{"compound": "CuGeAsSe", "space_group": "Pmn21", "method": "r²SCAN, from the elastic constants", "longitudinal sound velocity vl (polycrystalline average) [km s⁻¹]": 4.59, "polycrystalline shear wave velocity vs [km s⁻¹]": 2.52, "Debye temperature θD calculated from elastic constants [K]": 297}
{"compound": "Ba16LaMn7O32", "space_group": "C2/m", "method": "r²SCAN+U, from the elastic constants", "longitudinal sound velocity vl (polycrystalline average) [km s⁻¹]": 5.14, "polycrystalline shear wave velocity vs [km s⁻¹]": 2.83, "Debye temperature θD calculated from elastic constants [K]": 377}
{"compound": "Hg5TeSe4", "space_group": "P3m1", "method": "r²SCAN+rVV10, from the elastic constants", "longitudinal sound velocity vl (polycrystalline average) [km s⁻¹]": 2.87, "polycrystalline shear wave velocity vs [km s⁻¹]": 1.21, "Debye temperature θD calculated from elastic constants [K]": 130}
{"compound": "Mo16Ni31Sn", "space_group": "Fmm2", "method": "r²SCAN, from the elastic constants", "longitudinal sound velocity vl (polycrystalline average) [km s⁻¹]": 6.19, "polycrystalline shear wave velocity vs [km s⁻¹]": 3.11, "Debye temperature θD calculated from elastic constants [K]": 443}
{"compound": "InGa3O6", "space_group": "P-1", "method": "r²SCAN, from the elastic constants", "longitudinal sound velocity vl (polycrystalline average) [km s⁻¹]": 6.49, "polycrystalline shear wave velocity vs [km s⁻¹]": 3.38, "Debye temperature θD calculated from elastic constants [K]": 495}
{"compound": "Ruddlesden–Popper Sr3Sn2O7", "space_group": "Cmc21", "method": "r²SCAN, from the elastic constants", "longitudinal sound velocity vl (polycrystalline average) [km s⁻¹]": 6.13, "polycrystalline shear wave velocity vs [km s⁻¹]": 3.31, "Debye temperature θD calculated from elastic constants [K]": 454}
{"compound": "Hg2Ru2O7", "space_group": "Fd-3m", "method": "r²SCAN+rVV10, from the elastic constants", "longitudinal sound velocity vl (polycrystalline average) [km s⁻¹]": 5.79, "polycrystalline shear wave velocity vs [km s⁻¹]": 3.07, "Debye temperature θD calculated from elastic constants [K]": 444}
{"compound": "MoCr47C48", "space_group": "P-62m", "method": "r²SCAN, from the elastic constants", "longitudinal sound velocity vl (polycrystalline average) [km s⁻¹]": 10.36, "polycrystalline shear wave velocity vs [km s⁻¹]": 6.26, "Debye temperature θD calculated from elastic constants [K]": 1016}
{"compound": "YPtAs", "space_group": "P63/mmc", "method": "r²SCAN+rVV10, from the elastic constants", "longitudinal sound velocity vl (polycrystalline average) [km s⁻¹]": 4.43, "polycrystalline shear wave velocity vs [km s⁻¹]": 2.28, "Debye temperature θD calculated from elastic constants [K]": 280}
{"compound": "ludwigite-type Ni2AlO2(BO3)", "method": "r²SCAN+U, from the elastic constants", "longitudinal sound velocity vl (polycrystalline average) [km s⁻¹]": 8.30, "polycrystalline shear wave velocity vs [km s⁻¹]": 4.48, "Debye temperature θD calculated from elastic constants [K]": 707}
{"compound": "K2TeS3", "space_group": "P21/c", "method": "r²SCAN+rVV10, from the elastic constants", "longitudinal sound velocity vl (polycrystalline average) [km s⁻¹]": 3.16, "polycrystalline shear wave velocity vs [km s⁻¹]": 1.81, "Debye temperature θD calculated from elastic constants [K]": 186}
{"compound": "Y27PN26", "space_group": "Fm-3m", "method": "r²SCAN, from the elastic constants", "longitudinal sound velocity vl (polycrystalline average) [km s⁻¹]": 7.54, "polycrystalline shear wave velocity vs [km s⁻¹]": 4.62, "Debye temperature θD calculated from elastic constants [K]": 616}
{"compound": "Mg2PtAl", "space_group": "P63/mmc", "method": "r²SCAN+rVV10, from the elastic constants", "longitudinal sound velocity vl (polycrystalline average) [km s⁻¹]": 5.25, "polycrystalline shear wave velocity vs [km s⁻¹]": 3.00, "Debye temperature θD calculated from elastic constants [K]": 381}
{"compound": "Cd2ZnTe2Se", "space_group": "Cmc21", "method": "r²SCAN+rVV10, from the elastic constants", "longitudinal sound velocity vl (polycrystalline average) [km s⁻¹]": 3.53, "polycrystalline shear wave velocity vs [km s⁻¹]": 1.71, "Debye temperature θD calculated from elastic constants [K]": 183}
{"compound": "D019 La3Al", "method": "r²SCAN, from the elastic constants", "longitudinal sound velocity vl (polycrystalline average) [km s⁻¹]": 3.32, "polycrystalline shear wave velocity vs [km s⁻¹]": 1.84, "Debye temperature θD calculated from elastic constants [K]": 194, "observed": "La3Al (Pm-3m): Debye temperature 160 K (single crystal, calorimetric, T^3 term of the low-temperature heat capacity in 5 T)"}
{"compound": "CaHg2", "space_group": "P6/mmm", "method": "r²SCAN+rVV10, from the elastic constants", "longitudinal sound velocity vl (polycrystalline average) [km s⁻¹]": 2.83, "polycrystalline shear wave velocity vs [km s⁻¹]": 1.50, "Debye temperature θD calculated from elastic constants [K]": 167}